Computed values

When AgGa2PSe2 (I-4m2) is calculated with vdW-DF-cx, the cell volume per atom is 23.8 Å^3/atom.
We ran PET-OMat-S (machine-learned potential) on CaCo3CuB (P6/mmm) (-1.5% biaxial strain in the (0001) plane) and found that its cell volume per atom is 12.5 Å^3/atom.
Measurements on unstrained Ti3NiS6 (R-3) find a volume of 16.95 Å³/atom (diffraction). When Ti3NiS6 (R-3) (-0.8% biaxial strain in the (0001) plane) is calculated with GFN1-xTB (tight binding) (remark: doubtful: it relaxed to a cell whose proportions differ from the given one's by over 8%), the cell volume per atom is 17.0 Å^3/atom.
When Hf2NbB4 (Immm) is calculated with MS0, the cell volume per atom is 11.1 Å^3/atom.
When Cd2SeTe (P-4m2) (+1% uniaxial strain along [100]) is calculated with DFT (r2SCAN), the cell volume per atom is 32.1 Å^3/atom.
When C4H12Si (Pnma) (at 8 GPa) is calculated with PET-OMat-S+D3(BJ) (machine-learned potential), the cell volume per atom is 6.5 Å^3/atom.
We ran rev-vdW-DF2 on Nb2MoSe4Te2 (P3m1) (-0.5% uniaxial strain along [1-100]) and found that its cell volume per atom is 23.8 Å^3/atom.
In the lab, C12H4N4S3 (Pna21) at ambient pressure shows a volume of 12.41 Å³/atom (173 K, diffraction). We ran r2SCAN+D3(BJ) on C12H4N4S3 (Pna21) (at 1.5 GPa) and found that its cell volume per atom is 11.2 Å^3/atom.
We ran r2SCAN+rVV10 on GeSi2C2 (R3m) and found that its cell volume per atom is 13.1 Å^3/atom.
When C17Fe5PdO16 (P-1) is calculated with HSE06+D3, the cell volume per atom is 14.9 Å^3/atom.
We ran MACE-MPA-0 (machine-learned potential) on CoAl2Si2 (C2/m) and found that its cell volume per atom is 14.0 Å^3/atom.
We ran hybrid DFT (HSE06) on Hg3S2Se (R3m) and found that its cell volume per atom is 27.1 Å^3/atom.
We ran hybrid DFT (HSE06) on Co4InSn2Sb (I4/mmm) and found that its cell volume per atom is 16.8 Å^3/atom.
We ran hybrid DFT (HSE06) on Ag3Pd3InSb (Imm2) (+1.2% biaxial strain in the (010) plane) and found that its cell volume per atom is 17.9 Å^3/atom.
We ran PET-OMAD-S (machine-learned potential) on AgBiSiSe4 (P1) and found that its cell volume per atom is 26.6 Å^3/atom.
We ran r2SCAN+rVV10 on ZrNb2WSe8 (Pmm2) and found that its cell volume per atom is 22.7 Å^3/atom.
When B5P2AsSb2 (C2) is calculated with DFT (PBEsol), the cell volume per atom is 14.2 Å^3/atom.
We ran MACE-MPA-0 (machine-learned potential) on Ca4Au2O (P21/m) and found that its cell volume per atom is 26.7 Å^3/atom.
When PdPt2Si4 (R-3m) (-1.6% biaxial strain in the (0001) plane) is calculated with DFT (r2SCAN), the cell volume per atom is 15.6 Å^3/atom.
We ran rMS-RPBEl on ZrPd6Bi (P4/mmm) and found that its cell volume per atom is 16.5 Å^3/atom.
We ran DFT (r2SCAN) on TaSiGe (P3112) (-2.4% uniaxial strain along [0001]) and found that its cell volume per atom is 15.0 Å^3/atom.
When C6HCl2N3O6 (C2) is calculated with r2SCAN+D3(BJ), the cell volume per atom is 13.4 Å^3/atom.
We ran SevenNet-0 (machine-learned potential) on OsRhPtNi (Pmmm) and found that its cell volume per atom is 13.9 Å^3/atom.
As measured, MgGeO3 (R-3) has a volume of 9.67 Å³/atom (diffraction). We ran MACE-MPA-0+D3(BJ) (machine-learned potential) on ilmenite-type magnesium metagermanate (R-3) and found that its cell volume per atom is 9.9 Å^3/atom.
In experiments on NbSe2 (P-6m2), the volume is 22.24 Å³/atom (diffraction). When niobium(IV) selenide (Pa-3) is calculated with r2SCAN+rVV10, the cell volume per atom is 21.8 Å^3/atom.
When Sb3AsSeS2 (Cm) is calculated with DFT-LDA, the cell volume per atom is 25.2 Å^3/atom.
We ran PET-MAD-S 1.6 (machine-learned potential) on HfTi4N5 (I4/mmm) and found that its cell volume per atom is 10.0 Å^3/atom.
Measurements on BaCu3O4 (Cmmm) find a volume of 14.97 Å³/atom (diffraction). When BaCu3O4 (Pm-3n) is calculated with DFT (PBEsol), the cell volume per atom is 12.3 Å^3/atom.
When Sn3TeSe5 (R3) is calculated with DFT-LDA (remark: doubtful: it relaxed to a cell whose proportions differ from the given one's by over 8%), the cell volume per atom is 25.2 Å^3/atom.
We ran DFT (PBEsol) on Mn2SbBi (R-3m) and found that its cell volume per atom is 21.5 Å^3/atom.
As measured, unstrained Sr2CuO3 (Immm) has a volume of 14.54 Å³/atom (diffraction). We ran DFT (PBEsol) on distrontium copper trioxide (Immm) (+3% biaxial strain in the (100) plane) and found that its cell volume per atom is 14.9 Å^3/atom.
When Mo2SSe3 (Pmm2) is calculated with r2SCAN+D3(BJ), the cell volume per atom is 19.9 Å^3/atom.